| formula | symmetry | case | experimental value | functional | remark | result |
|---|---|---|---|---|---|---|
| gallium niobate | P1, no. 1 | P1 configuration, 65% heteroatomic pairs | GaNbO4 (C2): volume = 12.59 Å³/atom (diffraction) | r2SCAN meta-GGA | - | volume per atom 13 Å³ per atom |
| MnFe$_{6}$Al$_{5}$ | Cmmm, no. 65 | - | - | MACE-MPA-0 (machine-learned potential) | without LO-TO splitting | ω$_{max}$(Γ) 350 cm^-1 |
| Ti$_{2}$NiAl$_{3}$ | R$\bar{3}$m, no. 166 | at the lattice parameters of Hf$_{2}$NiAl$_{3}$ | - | r2SCAN meta-GGA | - | polycrystalline transverse sound velocity 4.296 km s⁻¹; Debye temperature (elastic) 558.3 K |
| ordered In$_{0.4}$Ga$_{0.6}$N | Cm, no. 8 | - | - | PET-OMat-S (machine-learned potential) | - | bulk modulus K 143 GPa |